1. scandium copper gallium oxide (ScCu2GaO4) (space group P-3m1): PBEsol long-wavelength refractive index (mean over directions) 2.462
2. moissanite-6H (SiC): PBEsol lowest optical phonon at the zone centre (negative if imaginary) 139.4 cm⁻¹, mean electronic relative permittivity 7.183, long-wavelength refractive index (mean over directions) 2.680, birefringence (extraordinary less ordinary index) 0.047 [expt.: electronic permittivity 6.7 (6H, 300 K), refractive index 2.7 (6H), size of the birefringence 0.043 (6-layer polytype, at 589 nm, Thibault's sodium-light value)]
3. Nb-Ru compound Nb4Ru (space group R-3m): rev-vdW-DF2 calculated band gap 0.0 eV
4. Be2CdZnTe4 (space group I-4): PBEsol elastic constant C13 39.73 GPa, elastic constant C33 73.39 GPa, elastic constant C44 34.70 GPa, Poisson's ratio (Hill average) 0.279, longitudinal speed of sound in a polycrystal 3.966 km/s, transverse speed of sound in a polycrystal 2.196 km/s
5. Au-Ag-Zn compound Au2AgZn (space group P4/mmm): r2SCAN+SOC (remark: doubtful: the cells may differ in a second way, such as a distortion that only some of them made, so their differences needn't come from the stated change) density of states within about 0.2 eV of the Fermi level 0.272 states/eV per atom, mean Fermi velocity 10.07 10⁵ m/s
6. Al2AsSb (space group Pmn21): LDA calculated band gap 0.7 eV
7. Sc3BiSeTe5 (space group Cm): r2SCAN+rVV10 volume 30 Å³/atom
8. AlGaSSe2 (space group Cc): vdW-DF3-opt2 (remark: doubtful: it includes the strain energy of another functional's geometry) formation energy -0.8 eV/atom
9. Mg4SeTe3 (space group R3m): MACE-MPA-0 (machine-learned potential) volume 32 Å³/atom
10. Mn-Pt compound MnPt5 (space group P2/m): HSEsol volume 15 Å³/atom
11. scandium selenide (Sc2Se3) (space group P21/m): vdW-DF2 calculated band gap 1.1 eV [expt.: Sc2Se3 (Fddd): band gap 2.13 eV]
12. CuGeF6 (space group P-1), -1.5% biaxial strain in the (001) plane, other dimensions held: HSE06 largest spin moment on one atom 0.868 μB
13. BeIn2SiN4 (space group I-42m): PET-OMAD-S (machine-learned potential) elastic constant C44 105.8 GPa, Poisson's ratio (Hill average) 0.290, longitudinal speed of sound in a polycrystal 6.868 km/s, transverse speed of sound in a polycrystal 3.735 km/s, elastic Debye temperature 547.5 K
14. strontium gold antimonide (Sr2AuSb) (space group Fm-3m): PBEsol calculated smallest direct gap 0.668 eV
15. Ti-Ag compound TiAg (space group Pmma): PBEsol magnetic moment 0.2 μB/atom
16. 1T-VSe2, uniaxial strain ∥ [0001]: -1%: r2SCAN+D3(BJ) (remark: without LO-TO splitting) highest zone-center phonon 316 cm-1